Simulation summary

[r²SCAN] Al2CaO4 (P21/m): volume = 10.8 Å³/atom; vs experimental value: Al2CaO4 (P21/c): volume = 12.76 Å³/atom (diffraction)
[r²SCAN] FeIr2Ga2Al (P4/nmm): volume = 13.5 Å³/atom
[r2SCAN+rVV10] NbAgKCsS4 (I-4): volume = 29.3 Å³/atom
[r2SCAN+rVV10] WCrSiO8 (C2221): volume = 15.4 Å³/atom
[r²SCAN] Sc4N3Br (P3m1): volume = 13.6 Å³/atom
[r²SCAN] Be2BPN4 (Pc): volume = 7.2 Å³/atom
[r2SCAN+rVV10] Cs2AgCrTe4 (Fddd): volume = 37.4 Å³/atom
[r²SCAN] BeSi3As2 (I-4m2): volume = 19.4 Å³/atom